Simulation summary

Task: estimate the DFT-r2SCAN result for Ba9Ge3N2 (P-3m1, No. 164).
Answer: mean atomic volume 34.0 Å3/atom

Task: estimate the DFT-r2SCAN result for Pd15Fe4Mn (P4/mmm, No. 123).
Answer: mean atomic volume 14.5 Å3/atom

Q: What does DFT-r2SCAN give for CsNH2 (P1, No. 1)?
A: The mean atomic volume is 18.9 Å3/atom.

Q: What does DFT-r2SCAN give for Gd2P3N7 (P-421m, No. 113)?
A: The mean atomic volume is 11.6 Å3/atom.

Q: What does r2SCAN+rVV10 give for Pa2Rb3S5Br2 (I4/mmm, No. 139)?
A: The mean atomic volume is 32.2 Å3/atom.

Task: estimate the DFT-r2SCAN result for Zn3Au2Sr (P6/mmm, No. 191).
Answer: mean atomic volume 19.4 Å3/atom

Task: estimate the DFT-r2SCAN result for Nb3O7F (Cmmm).
Answer: mean atomic volume 12.1 Å3/atom

Q: What does DFT-r2SCAN give for RuOF (P42/m)?
A: The mean atomic volume is 11.5 Å3/atom.

Q: What does DFT-r2SCAN give for Sn7In2Ba2 (C2/m, No. 12)?
A: The mean atomic volume is 32.6 Å3/atom.

Q: What does DFT-r2SCAN give for Ba5Sr24 (R3m)?
A: The mean atomic volume is 60.1 Å3/atom.

Q: What does DFT-r2SCAN give for Ca10Sr2Ba (Fmmm, No. 69)?
A: The mean atomic volume is 49.4 Å3/atom.

Task: estimate the DFT-r2SCAN result for Zn6Fe6Y (Immm, No. 71).
Answer: mean atomic volume 14.3 Å3/atom

Q: What does DFT-r2SCAN give for CuCaSrGe2Si (Fmmm, No. 69)?
A: The mean atomic volume is 22.3 Å3/atom.

Q: What does r2SCAN+rVV10 give for BiLiP2Se6 (R-3, No. 148)?
A: The mean atomic volume is 25.3 Å3/atom.

Task: estimate the DFT-r2SCAN result for ReWScBa4O12 (R3m, No. 160).
Answer: mean atomic volume 14.1 Å3/atom

Q: What does DFT-r2SCAN give for Zn3PdY2 (Pmm2, No. 25)?
A: The mean atomic volume is 20.0 Å3/atom.

Task: estimate the DFT-r2SCAN result for PuAgBa2O6 (C2/m, No. 12).
Answer: mean atomic volume 16.0 Å3/atom

Q: What does r2SCAN+rVV10 give for Tl2ScSnSe4 (P2/m)?
A: The mean atomic volume is 26.6 Å3/atom.

Q: What does DFT-r2SCAN give for Rh6FeNb (P4/mmm, No. 123)?
A: The mean atomic volume is 14.0 Å3/atom.

Task: estimate the r2SCAN+U+rVV10 result for VSn2Cl6 (P21/c, No. 14).
Answer: mean atomic volume 26.1 Å3/atom

Task: estimate the DFT-r2SCAN result for Al8PdY2 (P4/mmm, No. 123).
Answer: mean atomic volume 18.6 Å3/atom

When Hg2Ho (P6/mmm) is measured, the volume is 23.07 Å³/atom (diffraction).
Task: estimate the DFT-r2SCAN result for Hg2Ho (P6/mmm, No. 191).
Answer: mean atomic volume 23.4 Å3/atom

Q: What does DFT-r2SCAN give for GaCu4Mn (Cmmm, No. 65)?
A: The mean atomic volume is 12.4 Å3/atom.

Measurements on AgNpO2(SeO3) (P-1) find a volume of 14.67 Å³/atom (193 K, diffraction).
Q: What does DFT-r2SCAN give for silver neptunyl(V) selenite (AgNpO2(SeO3)) (P-1, No. 2)?
A: The mean atomic volume is 14.9 Å3/atom.